Compound; System; Functional; Remark; Result; expt.
zinc blende AlN with Dy on 33.3% of the cation sites; stress-free, one quasi-random Al32Dy16N48 cell; GGA-PBEsol; not checked against measurements; lattice parameter a 4.653 Å; -
perovskite compound SrSnO3; (001)-oriented film under 0% biaxial strain, Pnma phase, pseudocubic axes with a ≤ b; GGA-PBEsol; not checked against measurements; "lattice parameter a 4.044 Å; b-axis length 4.044 Å; unit cell parameter c 4.046 Å; volume per f.u. 66.17 Å3; average M–X–M angle between connected octahedra 155.8 deg; largest departure of a unit-cell angle from 90° 0.3 deg"; -
Ca/Ti co-doped zinc-blende GaN (16.7% Ca and 16.7% Ti, as fractions of cation sites); fully relaxed, single Ga32Ca8Ti8N48 SQS; GGA-PBEsol; not checked against measurements; lattice parameter a 4.627 Å; -
wurtzite GaN co-doped with Be (12.5% of cation sites) and Sn (12.5% of cation sites); fully relaxed, single Ga36Be6Sn6N48 SQS; r2SCAN+rVV10; not checked against measurements; "lattice parameter a 3.178 Å; c lattice parameter 5.159 Å"; -
polar orthorhombic (Pca21) ZrO2 with uncompensated vacancies on 3.12% of the O sites; (001) film at 0% biaxial strain, Zr32O62 cell; GGA-PBEsol; not checked against measurements; "lattice parameter a 5.254 Å; b-axis lattice constant 5.052 Å; c lattice parameter 5.049 Å"; -
periodic (111) heterostructure of alternating SrTiO3 and SrSnO3 perovskite layers; space group P21/c, 1 then 1 cation planes repeated, stress-free, pseudocubic axes c ≥ b ≥ a; r2SCAN+rVV10; not checked against measurements; "lattice parameter a 3.958 Å; b-axis length 3.972 Å; unit cell parameter c 3.972 Å; volume per f.u. 62.44 Å3; average M–X–M angle between connected octahedra 164.9 deg; largest departure of a unit-cell angle from 90° 0.2 deg"; -
wurtzite AlN co-doped with Mg (6.25% of cation sites) and Mo (2.08% of cation sites); fully relaxed, single Al44Mg3MoN48 SQS; LDA; not checked against measurements; "lattice parameter a 3.114 Å; c lattice parameter 4.953 Å"; -
L21 Cu2ZrAl; -; r²SCAN; -; lattice parameter a 6.204 Å; a = 6.216 Å
polar orthorhombic (Pca21) ZrO2 with Ce on 6.25% of the cation sites; (111) film at +1% biaxial strain, one quasi-random Zr30Ce2O64 cell; LDA; not checked against measurements; "lattice parameter a 5.248 Å; b-axis lattice constant 5.067 Å; c lattice parameter 5.078 Å"; -
La/Na co-substituted Sr2TiO4 (Ruddlesden-Popper phase, 2 La and 2 Na replacing Sr in 4 f.u.); lowest arrangement found, stress-free, space group Cmm2, the ideal Ruddlesden-Popper cell's axes a ≤ b; LDA; not checked against measurements; "lattice parameter a 3.803 Å; b-axis length 3.805 Å; unit cell parameter c 12.371 Å; volume per f.u. 89.52 Å3; average M–X–M angle between connected octahedra 168.2 deg"; -
wurtzite ZnO; (0001) film at +1% biaxial strain; GGA-PBEsol; not checked against measurements; "lattice parameter a 3.261 Å; c lattice parameter 5.161 Å"; -
polar orthorhombic (Pca21) Hf0.5Zr0.5O2 with Mg on 3.12% of the cation sites and compensating vacancies on 1.56% of the O sites; film orientation (001), -3% biaxial strain, Zr16Hf15MgO63 simulation cell, one quasi-random structure; r2SCAN+rVV10; not checked against measurements; "lattice parameter a 5.084 Å; b-axis lattice constant 4.887 Å; c lattice parameter 5.180 Å"; -
B-doped rocksalt AlN with 8.33% of the cation sites substituted; fully relaxed, single Al44B4N48 SQS; GGA-PBEsol; not checked against measurements; lattice parameter a 4.052 Å; -
Zr-substituted perovskite SrTiO3 (1 Zr on Ti sites per 4 formula units); (001) layer biaxially strained by -3%, P4 space group, pseudocubic a axis no longer than b; LDA; "not checked against measurements; for one orientation of the dopants"; "lattice parameter a 3.791 Å; b-axis length 3.791 Å; unit cell parameter c 4.039 Å; volume per f.u. 58.04 Å3; average M–X–M angle between connected octahedra 165.2 deg"; -
wurtzite AlN with Mg on 16.7% of the cation sites and Hf on 16.7% of the cation sites; (0001) film at +1% biaxial strain, one quasi-random Al32Mg8Hf8N48 cell; r²SCAN; not checked against measurements; "lattice parameter a 3.272 Å; c lattice parameter 4.992 Å"; -
zinc blende Al0.83Sc0.17N with La on 16.7% of the cation sites; stress-free, one quasi-random Al32Sc8La8N48 cell; GGA-PBEsol; not checked against measurements; lattice parameter a 4.635 Å; -
perovskite SrTiO3 with 1 Hf for Ti in 4 formula units; (001) film clamped to the lattice of SrMoO3, space group P1, pseudocubic axes a ≤ b; r2SCAN+rVV10; "not checked against measurements; for one orientation of the dopants"; "lattice parameter a 3.961 Å; b-axis length 3.961 Å; unit cell parameter c 3.954 Å; volume per f.u. 62.03 Å3; average M–X–M angle between connected octahedra 167.2 deg; largest departure of a unit-cell angle from 90° 0.1 deg"; -
zinc blende ZnO with Be on 50% of the cation sites; stress-free, one quasi-random Zn24Be24O48 cell; r²SCAN; not checked against measurements; lattice parameter a 4.170 Å; -
wurtzite GaN alloyed with Er at 4.17% of the cation sites; fully relaxed, single Ga46Er2N48 SQS; LDA; not checked against measurements; "lattice parameter a 3.176 Å; c lattice parameter 5.162 Å"; -
wurtzite GaN co-doped with Ca (4.17% of cation sites) and Ti (4.17% of cation sites); fully relaxed, single Ga44Ca2Ti2N48 SQS; LDA; not checked against measurements; "lattice parameter a 3.181 Å; c lattice parameter 5.158 Å"; -
WC-type MoP; -; RPBE; -; "lattice parameter a 3.257 Å; unit-cell parameter c 3.206 Å"; a = 3.23, c = 3.207 Å (WC type, hexagonal)
rutile modification of TiO2; (101) film strained 50% of the way to the lattice of MoO2, space group P1, the ideal rutile cell's axes; r2SCAN+rVV10; "not checked against measurements; its symmetry isn't settled"; "lattice parameter a 4.601 Å; b-axis length 4.716 Å; unit cell parameter c 2.937 Å; volume per f.u. 31.85 Å3; largest departure of a unit-cell angle from 90° 1.4 deg"; -
Sc-doped layered hexagonal GaN (50% of cation sites, layers held flat); -1% biaxial strain relative to the wurtzite phase's (0001) plane, one Ga24Sc24N48 SQS cell; LDA; not checked against measurements; "lattice parameter a 3.325 Å; c lattice parameter 4.670 Å"; -
Gd-doped rocksalt Al0.67Sc0.33N with 12.5% of the cation sites substituted; fully relaxed, single Al26Sc16Gd6N48 SQS; LDA; not checked against measurements; lattice parameter a 4.328 Å; -
In-doped layered hexagonal AlN (16.7% of cation sites, layers held flat); -1% biaxial strain relative to the wurtzite phase's (0001) plane, one Al40In8N48 SQS cell; r²SCAN; not checked against measurements; "lattice parameter a 3.145 Å; c lattice parameter 4.816 Å"; -
Hf0.5Zr0.5O2 (polar orthorhombic, Pca2_1) co-doped with Gd on 3.12% and Sc on 3.12% of cation sites, with charge-compensating vacancies on 1.56% of the O sublattice; fully relaxed, single Hf15Zr15GdScO63 SQS; GGA-PBEsol; not checked against measurements; "lattice parameter a 5.243 Å; b-axis lattice constant 5.041 Å; c lattice parameter 5.076 Å"; -
polar orthorhombic (Pca21) Hf0.5Zr0.5O2 with Sc on 6.25% of the cation sites and compensating vacancies on 1.56% of the O sites; film orientation (001), 0% biaxial strain, Hf15Zr15Sc2O63 simulation cell, one quasi-random structure; r²SCAN; not checked against measurements; "lattice parameter a 5.257 Å; b-axis lattice constant 5.051 Å; c lattice parameter 5.088 Å"; -
layered hexagonal (held flat) AlN with Sc on 50% of the cation sites, with the dopants filling whole columns along c; stress-free, Al24Sc24N48 cell; LDA; -; "lattice parameter a 3.461 Å; c lattice parameter 4.322 Å"; -
anatase TiO2 co-doped with 1 Ga substituting for Ti and 1 interstitial Li per 8 formula units; most stable of the configurations tested, unstressed, P222 space group, axes in the ideal anatase setting with a ≤ b; r2SCAN+rVV10; not checked against measurements; "lattice parameter a 3.801 Å; b-axis length 3.801 Å; unit cell parameter c 9.477 Å; volume per f.u. 34.23 Å3; largest departure of a unit-cell angle from 90° 0.1 deg"; -
layered hexagonal (held flat) Al0.75Sc0.25N with Y on 8.33% of the cation sites; clamped to the wurtzite phase's (0001) plane at -1% biaxial strain, one quasi-random Al32Sc12Y4N48 cell; GGA-PBEsol; not checked against measurements; "lattice parameter a 3.257 Å; c lattice parameter 4.587 Å"; -
rutile TiO2 supercell (8 formula units) containing 1 oxygen vacancy and 2 Ga substituting for Ti; (001) epilayer, -2% biaxial strain, most stable atomic arrangement identified, sp. gr. Cm, ideal rutile crystal axes chosen so that a ≤ b; r2SCAN+rVV10; not checked against measurements; "lattice parameter a 4.490 Å; b-axis length 4.490 Å; unit cell parameter c 3.018 Å; volume per f.u. 30.40 Å3; largest departure of a unit-cell angle from 90° 1.8 deg"; -
L21 MgNi2Sn; -; GGA-PBEsol; -; lattice parameter a 6.0919 Å; a = 6.05 Å